- 2H-SiC [P63mc], -0.75% biaxial strain in the (0001) plane: Vashishta (force field) mean atomic volume 10.1 Å3/atom; vs experimental value: unstrained SiC (P63mc): volume = 10.34 Å³/atom (diffraction)
- ordered Ba0.5Sr0.5WO4 [I-4]: PET-MAD-S 1.6 (machine-learned potential) mean atomic volume 15.7 Å3/atom
- Hg2SSe [P3m1]: LDA mean atomic volume 26.3 Å3/atom
- iron palladium [P6_3/mmc], -1% isotropic strain within the (0001) plane: SevenNet-l3i5 (machine-learned potential) ΔE vs. the undeformed cell 2.119 meV per atom, average in-plane normal stress (+ tensile, − compressive) -2.521 GPa
- ordered Sc0.5Al0.5N [P3m1]: LDA theoretical electronic band gap 3.05 eV
- AlGa2As3 [P3m1]: LDA (remark: without LO-TO splitting) highest-frequency Γ mode without LO–TO splitting 372 1/cm
- InCuO3 [R3m]: PBEsol mean atomic volume 11.3 Å3/atom
- RbGeBrI2 [Cm]: MACE-MPA-0 (machine-learned potential) incompressibility 11 GPa
- ordered WS1.5Se0.5, ultrathin sheet, uniaxial strain of +0.5% parallel to the shortest primitive vector: PBE0@PBE theoretical electronic band gap 3.07 eV
- ordered W0.25Mo0.75Te2 [Imm2], -1.5% biaxial strain parallel to (010), zero out-of-plane strain: rev-vdW-DF2 direction-averaged hole mass m_h (harmonic mean) 0.658 mₑ, average in-plane normal stress (+ tensile, − compressive) -2.518 GPa
- Ni7PtCo2Fe2 [Pmm2], +4.5% isotropic strain within the (001) plane: PBE lattice parameter a 3.731 Å, length of lattice vector b 3.789 Å, c-axis length 10.00 Å, volumetric mass density 9.810 g/cm^3, average nearest-neighbor distance ⟨d_NN⟩ 2.481 Å, minimum first-shell distance around Co 2.452 Å
- ordered RbI0.5Br0.5 [P4/mmm]: SevenNet-0 (machine-learned potential) mean atomic volume 41.0 Å3/atom
- ZrAl2O5 [Cmcm]: LAK CBM effective mass 1.43 mₑ
- ordered W0.5Mo0.5S2, ultrathin sheet, under an in-plane biaxial strain of +1.5%: PBEsol ΔE vs. the undeformed cell 6.644 meV per atom, average in-plane stress (tensile positive) 2.540 N/m
- La2Se2HI [Pmm2], +2% biaxial strain in the (100) plane: PET-OMat-S (machine-learned potential) ΔE vs. the undeformed cell 3.147 meV per atom, average in-plane normal stress (+ tensile, − compressive) 0.800 GPa
- MoSnTe4 [P-6m2]: LDA mean atomic volume 27.2 Å3/atom
- VSr2AlO6 [P4/mmm]: PBEsol mean atomic volume 11.0 Å3/atom
- NbWS2Se2 [P-6m2], at 2 GPa: PBE+D3(BJ) mean atomic volume 18.5 Å3/atom
- HfZrMo4 [F-43m], at 5 GPa: r²SCAN+D3(BJ)-ATM+SOC mean atomic volume 17.5 Å3/atom
- SnGePCl, ultrathin sheet, under an in-plane biaxial strain of +2.25%: LAK ΔE vs. the undeformed cell 4.268 meV per atom, average in-plane stress (tensile positive) 1.174 N/m
- w-boron nitride [P6_3mc], +1.5% [0001] uniaxial strain, lateral dimensions fixed: HSE06@PBE theoretical electronic band gap 6.56 eV; vs experimental value: unstrained BN (adamantine): band gap = 6.5 eV (300 K)
- Ge5SSe2Te2 [Cm], -4.5% biaxial strain in the (001) plane, other dimensions held: PBEsol (remark: doubtful) ΔE vs. the undeformed cell 37.37 meV per atom
- InGa2AlO6 [R3], +1% biaxial strain in the (0001) plane: PBE CBM effective mass 0.22 mₑ
- ZnSnO2 [P4mm], pressurized to 4 GPa: r²SCAN+D3(BJ) theoretical electronic band gap 1.22 eV
- ordered Hf0.2Ti0.8SSe [P3m1]: PBE+D3(BJ) average DOS within approximately ±0.4 eV of the Fermi level 0.271 states/eV per atom
- ordered MgSn0.5Si0.5O3 [R3], -1.5% isotropic strain within the (0001) plane: PBE lowest zone-center optical phonon frequency (negative if imaginary) 193.8 1/cm, ε_∞ (isotropic average) 3.525, mean long-wavelength refractive index 1.877, refractive index difference n_e − n_o -0.096
- PbCdO2 [P4mm], pressurized to 3 GPa: rev-vdW-DF2 change in cell volume -8.308 %
- zinc-blende FeN [F-43m]: PET-OMat-S (machine-learned potential) polycrystalline longitudinal sound velocity 7.320 km s⁻¹, polycrystalline transverse sound velocity 3.034 km s⁻¹, Debye temperature Θ_D from the average sound velocity 483.8 K
- body-centered cubic potassium: AM05 average DOS within approximately ±0.2 eV of the Fermi level 0.741 states/eV per atom, Fermi-surface average of v_F 8.457 10⁵ m/s
- WMoS6 [Amm2]: PBEsol lowest zone-center optical phonon frequency (negative if imaginary) -71.80 1/cm
- Ti3P-type Ta3Si, uniaxial [001] strain of +1.6%: r2SCAN theoretical electronic band gap 0.00 eV; vs experimental value: unstrained Ta3Si (A15, Pm-3n): band gap = 0 eV (a metal, no gap)
- SrHfZn2Sb4 [P4mm], at 2 GPa: MACE-MPA-0 (machine-learned potential) mean atomic volume 24.1 Å3/atom